Calculated properties

At the hybrid DFT (HSE06) level, tetragonal CdO3V [I4/mcm] shows a net moment of 0.20 μB per atom. Experiment gives CdO3V (Pnma) a net moment of 0.2 μB/atom (roughly, at 2 K, by SQUID magnetometry, on a polycrystal). According to DFT (PBEsol), hexagonal BaCo2Si [P6_3/mmc] ((0001) in-plane biaxial strain of -2.4%) has a net moment of 0.25 μB per atom. According to DFT (PBEsol), CsNaLiNiO2 [I-4m2] has a net moment of 0.17 μB per atom. At the WC level, zincblende MnTe ((111) in-plane biaxial strain of +1.5%) shows a net moment of 2.43 μB per atom. According to DFT (r2SCAN), monoclinic MnSe3V [P2_1/m] ((001) in-plane biaxial strain of +0.75%) has a net moment of 0.00 μB per atom. At the DFT (PBEsol) level, orthorhombic B4Mn2W [Immm] ((010) in-plane biaxial strain of +3%) shows a net moment of 0.49 μB per atom. At the DFT (r2SCAN) level, monoclinic Mn2S4Ti [Cm] shows a net moment of 1.42 μB per atom. According to hybrid DFT (HSE06), tetragonal ClPrS [P4/nmm] ([110]–[001] shear strain: +1.2%) has a net moment of 0.67 μB per atom. At the hybrid DFT (HSE06) level, rhombohedral Co2Fe2Pd3 [R3m] shows a net moment of 1.65 μB per atom. At the hybrid DFT (HSE06) level, monoclinic Au3Co3Fe [Cm] (uniaxial [100] strain of -3%) shows a net moment of 1.32 μB per atom. According to DFT (LDA), trigonal FeMgSe [P-3m1] has a net moment of 0.76 μB per atom. According to hybrid DFT (HSE06), monoclinic BaO8V3 [C2/m] ((001) in-plane biaxial strain of +1%) has a net moment of 0.08 μB per atom. At the PBEsol+U level, GdPt3Ge [P4mm] (on the lattice of ScPt3Ge) shows a net moment of 1.42 μB per atom. At the optB86b-vdW level, Ta3WCo8 [R3m] (spins ferromagnetic) shows a net moment of 0.06 μB per atom. At the DFT (r2SCAN) level, CoAg3Au3In5 [P3m1] (remark: doubtful: the run may have ended in a false, metastable or unconverged electronic or spin state) shows a net moment of 0.17 μB per atom. According to DFT (r2SCAN), Mn3Ge [Pm-3m] (+1.5% uniaxial strain along [001]) has a net moment of 2.31 μB per atom. In the lab, unstrained Mn3Ge (D0_22, I4/mmm) shows a saturation moment per atom of 0.23 μB (298 K, composition Mn3.4Ge).